Computed values

At the r2SCAN meta-GGA level, YO₂ (I4/mmm) shows a shear modulus of 83 GPa and a Young's modulus of 212 GPa.

According to r2SCAN+U, Zn4NiO5 (R3m) has a shear modulus of 35 GPa and a Young's modulus of 96 GPa.

At the r2SCAN+U level, B-phase VO₂ shows a shear modulus of 63 GPa and a Young's modulus of 169 GPa.

At the r2SCAN meta-GGA level, CoH (P6₃/mmc) shows a shear modulus of 115 GPa and a Young's modulus of 294 GPa.

According to r2SCAN meta-GGA, rutile HfO₂ has a shear modulus of 109 GPa and a Young's modulus of 281 GPa. When HfO2 (P21/c) is measured, the shear modulus is 109.2 GPa (powder, sonic resonance at room temperature). When HfO2 (phase not stated) is measured, the Young's modulus is 220 GPa.

At the r2SCAN meta-GGA level, ZrNbN₃ (R3c) shows a shear modulus of 42 GPa and a Young's modulus of 120 GPa.

At the r2SCAN meta-GGA level, CrNb14N15 (P-62m) shows a shear modulus of 168 GPa and a Young's modulus of 423 GPa.

At the r2SCAN meta-GGA level, MoAgAsS (P63mc) shows a shear modulus of 36 GPa and a Young's modulus of 97 GPa.

According to r2SCAN meta-GGA, Si₂O₃F₂ (P321) has a shear modulus of 19 GPa and a Young's modulus of 41 GPa.

At the r2SCAN meta-GGA level, V₂Pd₂N (R3̄m) shows a shear modulus of 84 GPa and a Young's modulus of 220 GPa.

According to r2SCAN+rVV10, Na₃Cd₄VS₈ (P4̄) has a shear modulus of 9 GPa and a Young's modulus of 24 GPa.

At the r2SCAN meta-GGA level, Cu₅AuSnGe (Pmm2) shows a shear modulus of 37 GPa and a Young's modulus of 100 GPa.

According to r2SCAN meta-GGA, Ta₅AuC₄ (R3̄m) has a shear modulus of 137 GPa and a Young's modulus of 352 GPa.

At the r2SCAN meta-GGA level, Mn₂Al₉ (Cmcm) shows a shear modulus of 57 GPa and a Young's modulus of 140 GPa.

According to r2SCAN meta-GGA, V₂MnB₂ (P4/mbm) has a shear modulus of 232 GPa and a Young's modulus of 552 GPa.

At the r2SCAN meta-GGA level, Hf₃ZrCrFeAl₆ (R3m) shows a shear modulus of 94 GPa and a Young's modulus of 226 GPa.

According to r2SCAN meta-GGA, Mn₂Co₄GeP (P4/mmm) has a shear modulus of 102 GPa and a Young's modulus of 264 GPa.

According to r2SCAN+U, NiMnSc₂O₆ (P2₁/c) has a shear modulus of 95 GPa and a Young's modulus of 246 GPa.

At the r2SCAN meta-GGA level, Ti₃Mo₁₈Re₆Se₃₂ (P1) shows a shear modulus of 28 GPa and a Young's modulus of 70 GPa.

According to r2SCAN meta-GGA, Y3Sc5Ni8 (Pm-3m) has a shear modulus of 41.6 GPa and a Young's modulus of 110 GPa.

According to DFT (PBEsol), Ti4CrGa14Ge (I4/m) has a shear modulus of 81 GPa and a Young's modulus of 194 GPa.

At the r2SCAN meta-GGA level, Be₃₇Si₅P₂₆ (C222) shows a shear modulus of 77 GPa and a Young's modulus of 182 GPa.

According to r2SCAN meta-GGA, Mn₄GaSb (P6̄m2) has a shear modulus of 37 GPa and a Young's modulus of 96 GPa.

According to r2SCAN meta-GGA, CdFe₂Te₄ (P2₁) has a shear modulus of 9 GPa and a Young's modulus of 25 GPa.

According to r2SCAN meta-GGA, Co₂FeGa (Fm3̄m) has a shear modulus of 105 GPa and a Young's modulus of 269 GPa.

At the r2SCAN+rVV10 level, TlSe-type In₀.₅Ga₀.₅Te shows a shear modulus of 17 GPa and a Young's modulus of 41 GPa.

According to r2SCAN+U, Cu₃Ti₂Ru₂O₁₂ (Pn3̄) has a shear modulus of 114 GPa and a Young's modulus of 294 GPa.

At the r2SCAN meta-GGA level, Fe₂GeO₅ (C2/c) shows a shear modulus of 90 GPa and a Young's modulus of 236 GPa.

At the r2SCAN meta-GGA level, Ni6AlSi (P4/mmm) shows a shear modulus of 112 GPa and a Young's modulus of 288 GPa.

At the r2SCAN meta-GGA level, Th₂CuIn (Fm3̄m) shows a shear modulus of 14.1 GPa and a Young's modulus of 39.8 GPa.

At the r2SCAN meta-GGA level, La₄RhH₈ (Pm3̄m) shows a shear modulus of 32 GPa and a Young's modulus of 83 GPa.

According to r2SCAN meta-GGA, ScNi₂Pd₄ (P2₁/m) has a shear modulus of 59 GPa and a Young's modulus of 158 GPa.